HSE06 run on Sn4CuPd in P4/mmm, [001] axis strained uniaxially by -0.75% finished: near-Fermi-level density of states (DOS, window half-width ≈ 0.2 eV) = 0.328 states/eV per atom, energy relative to the unstrained structure = 0.441 meV atom⁻¹, uniaxial tensile stress (negative in compression) = -0.673 GPa
HSE06 run on IrMo3Ta4 in Pmmm, +2.4% biaxial strain parallel to (001) finished: near-Fermi-level density of states (DOS, window half-width ≈ 0.2 eV) = 0.492 states/eV per atom, energy relative to the unstrained structure = 20.07 meV atom⁻¹, avg. in-plane stress (+ = tension) = 7.603 GPa
MS0 run on Pd7CoSi2 in I4/mmm (remark: doubtful) finished: near-Fermi-level density of states (DOS, window half-width ≈ 0.2 eV) = 0.310 states/eV per atom, degree of spin polarisation around E_F = -9.94 %
GFN1-xTB (tight binding) run on Nb5Se4 in I4/m, +1.5% shear deformation between [001] and [100] finished: near-Fermi-level density of states (DOS, window half-width ≈ 0.2 eV) = 1.263 states/eV per atom, energy relative to the unstrained structure = 0.537 meV atom⁻¹, shear stress τ = 0.552 GPa
HSE06 run on A15 Cr3Rh in Pm-3n finished: near-Fermi-level density of states (DOS, window half-width ≈ 0.2 eV) = 0.794 states/eV per atom
PBEsol+SOC run on Ni6CrSi in P4/mmm finished: near-Fermi-level density of states (DOS, window half-width ≈ 0.2 eV) = 0.947 states/eV per atom, largest local magnetic moment (spin contribution) = 1.753 μ_B, largest absolute orbital contribution to an atom's magnetic moment = 0.006 μ_B
HISS run on Al2MnV in P4/mmm, +1.5% biaxial strain parallel to (001) finished: near-Fermi-level density of states (DOS, window half-width ≈ 0.2 eV) = 0.404 states/eV per atom, degree of spin polarisation around E_F = -62.57 %, largest local magnetic moment (spin contribution) = 3.447 μ_B
HSE06 run on ordered Hf0.2Ti0.8N in I4/mmm finished: near-Fermi-level density of states (DOS, window half-width ≈ 0.2 eV) = 0.327 states/eV per atom, Hill shear modulus = 192.8 GPa, E_VRH = 475.1 GPa, elastic modulus C11 = 553.8 GPa, elastic modulus C12 = 215.0 GPa, elastic modulus C13 = 139.4 GPa; vs experiment: Hf0.2Ti0.8N (alloy, Fm-3m): Young's modulus 447 GPa (film, Berkovich nanoindentation)